| Formula | Symmetry | lab value | Functional | Remark | Result |
|---|---|---|---|---|---|
| Be2 H7 La1 | P21/m, #11 | - | DFT-r2SCAN | - | volume 8.7 Å³/atom |
| I2 Li2 O8 | P1, #1 | - | DFT-r2SCAN | - | density 3.58 g/cm³; energy above competing phases 82 meV/atom; cohesive energy 3.12 eV/atom |
| LiMnCl4 | Fdd2 | - | r²SCAN+U | - | formation energy -1.51 eV/atom |
| C4 In1 Ti5 | R3m, #160 | - | DFT-r2SCAN | - | formation energy -0.91 eV/atom |
| Cr1 Mo2 O6 V1 | R3, #146 | - | r²SCAN+U | the magnetic order is undecided | largest atomic moment 2.46 μB; magnetisation 0.00 T; lead of parallel spins over the best other order -153 meV per magnetic atom |
| Ge1 Hf1 Ir2 Lu1 | Imm2, #44 | - | DFT-PBE | - | formation energy -0.76 eV/atom |
| Sc3Ir3BeSi2 | P-62m | - | DFT-r2SCAN | - | magnetic moment 0.00 μB/atom |
| NaLiBa2F6 | I4/m | - | DFT-HSE06 | - | computed least direct gap 8.49 eV |
| Cd1 Fe1 O6 Te1 | P312, #149 | - | r²SCAN+U | - | volume 12.2 Å³/atom |
| Ag1 K3 O2 | R-3c, #167 | - | DD-r²SCANH with spin-orbit coupling | - | excess of the least direct gap over the band gap by DD-r2SCANH 0.00 eV |
| B1 H4 Na1 S4 | Cc, #9 | - | DFT-r2SCAN | - | density 1.55 g/cm³; cohesive energy 3.31 eV/atom |
| CdAl2SiAs4 | I-42m | - | r²SCAN+rVV10 | - | density 4.43 g/cm³; cohesive energy 3.63 eV/atom |
| Sr2NiTeO6 | P-1 | - | DFT-r2SCAN | - | magnetic moment 0.00 μB/atom |
| Li1 Mo1 O6 Ta1 | Cm, #8 | - | DFT-r2SCAN | - | volume 12.4 Å³/atom |
| Ta2TcRh | Fm-3m | - | DFT-r2SCAN | - | largest atomic moment 0.50 μB; magnetisation 0.00 T; size of the spin polarisation at Fermi level 0.0 %; lead of parallel spins over the best other order -15 meV per magnetic atom |
| NaNbO3 | Pm-3m | NaNbO3 (orthorhombic perovskite, Pbcm): formation enthalpy -1299 kJ/mol (powder, 298 K, oxide melt solution calorimetry with thermochemical cycle) | DFT-PBE | - | formation energy -2.48 eV/atom |
| LaYAg2As4 | Cm | - | r²SCAN+rVV10 | - | volume 21.4 Å³/atom |
| 2H-molybdenum sulfide selenide | - | - | r²SCAN+D4 | - | formation energy -0.87 eV/atom |
| YZrRh2 | Fm-3m | - | DFT-r2SCAN | - | density 8.56 g/cm³; energy above competing phases 69 meV/atom; cohesive energy 5.98 eV/atom; states at Fermi level 0.76 per eV per atom |
| SCl4F2 | I-4 | - | r²SCAN+D4 | - | formation energy -0.62 eV/atom |
| Ca4 Cu2 Mn9 O24 | Cm, #8 | - | DFT-r2SCAN | - | density 4.49 g/cm³; cohesive energy 5.11 eV/atom |
| Fe1 Mo1 Se4 Ti1 | Cm, #8 | - | DFT-r2SCAN | - | formation energy -0.71 eV/atom |
| Cr4 O12 Ti3 Y1 | R-3, #148 | - | r²SCAN+U | - | computed band gap 0.98 eV |
| Ba3TiTc2O9 | Amm2 | - | r²SCAN linear response | - | magnon bandwidth by linear response 242 meV; Curie-Weiss temperature by linear response -988 K; magnon speed by linear response 90.5 km/s |